Computed values

compound & symmetry & theory & atomic volume [Å³/atom] & measured \\
\hline
ScMgCo3Ni & R3m & r2SCAN & 13.4 & - \\
Ca3La2W2O12 & R-3 & PBE & 13.6 & - \\
SrMnBi$_{2}$ & I4/mmm & PBE & 30.3 & volume 30.32 Å³/atom (diffraction) \\
Ba$_{3}$Fe$_{4}$MoO$_{12}$ & R3 & r²SCAN+U & 12.5 & - \\
Ti$_{3}$GaB$_{4}$ & P-6m2 & PBE & 10.7 & - \\
Cs$_{2}$MgH$_{4}$ & I4/mmm & r²SCAN+rVV10 & 18.9 & Cs2MgH4 (Pnma): volume 23.59 Å³/atom (diffraction) \\
LaRhPtGa$_{3}$ & P-6m2 & PBE & 18.6 & - \\
Rb$_{2}$MgH$_{4}$ & Pnma & r2SCAN & 20.5 & - \\